Calculated properties

gold zinc iodide (AuZnI3) in C2/m
functional: hybrid DFT (HSE06)
remark: doubtful: the cell's symmetry or starting geometry may have kept it from a lower structure
strong-absorption onset (α = 10 μm⁻¹): 2.567 eV
power reflection coefficient at 589 nm: 20.60 %
real part of the complex refractive index at 589 nm: 2.638
imaginary refractive index (589 nm): 0.237
real part of the complex refractive index at 193 nm: 2.415
imaginary refractive index (193 nm): 1.262

beta-PbO in Pbcm, +1% uniaxial strain along [010]
functional: hybrid DFT (HSE06)
strong-absorption onset (α = 10 μm⁻¹): 3.509 eV
power reflection coefficient at 589 nm: 18.19 %
real part of the complex refractive index at 589 nm: 2.487
imaginary refractive index (589 nm): 0.000
real part of the complex refractive index at 193 nm: 1.895
imaginary refractive index (193 nm): 1.471
experiment: unstrained PbO (Pbcm): refractive index 2.61 (mineral optics)

CsRb<sub>2</sub>Au<sub>3</sub>Sb<sub>2</sub> in R-3m
functional: hybrid DFT (HSE06)
strong-absorption onset (α = 10 μm⁻¹): 2.369 eV
power reflection coefficient at 589 nm: 29.36 %
real part of the complex refractive index at 589 nm: 3.364
imaginary refractive index (589 nm): 0.080
real part of the complex refractive index at 193 nm: 1.188
imaginary refractive index (193 nm): 1.283

GeSiO<sub>3</sub> in Pm-3m, on the lattice of GeTiO3
functional: hybrid DFT (HSE06)
strong-absorption onset (α = 10 μm⁻¹): 3.994 eV
power reflection coefficient at 589 nm: 17.04 %
imaginary refractive index (589 nm): 0.000
real part of the complex refractive index at 193 nm: 2.328
imaginary refractive index (193 nm): 1.996

γ-silicon nitride, +1.5% biaxial strain in the (111) plane
functional: DD-RSH-CAM
strong-absorption onset (α = 10 μm⁻¹): 7.582 eV
power reflection coefficient at 589 nm: 13.00 %
real part of the complex refractive index at 589 nm: 2.127
imaginary refractive index (589 nm): 0.000
real part of the complex refractive index at 193 nm: 2.467
imaginary refractive index (193 nm): 0.021
experiment: unstrained Si3N4 (amorphous): refractive index 2.05 (infrared)

MgAg<sub>2</sub>GeSe<sub>4</sub> in Ama2
functional: DFT-PBEsol
strong-absorption onset (α = 10 μm⁻¹): 1.243 eV
power reflection coefficient at 589 nm: 26.09 %
real part of the complex refractive index at 589 nm: 2.872
imaginary refractive index (589 nm): 0.743
real part of the complex refractive index at 193 nm: 1.867
imaginary refractive index (193 nm): 2.025

CaCdC<sub>2</sub>O<sub>6</sub> in R-3
functional: hybrid DFT (HSE06)
strong-absorption onset (α = 10 μm⁻¹): 6.833 eV
power reflection coefficient at 589 nm: 6.113 %
real part of the complex refractive index at 589 nm: 1.657
imaginary refractive index (589 nm): 0.000
real part of the complex refractive index at 193 nm: 1.972
imaginary refractive index (193 nm): 0.007

La<sub>2</sub>PbI<sub>2</sub> in R-3m, +1% biaxial strain in the (001) plane
functional: HLE17
strong-absorption onset (α = 10 μm⁻¹): 0.778 eV
power reflection coefficient at 589 nm: 15.91 %
real part of the complex refractive index at 589 nm: 2.049
imaginary refractive index (589 nm): 0.671
real part of the complex refractive index at 193 nm: 1.682
imaginary refractive index (193 nm): 1.403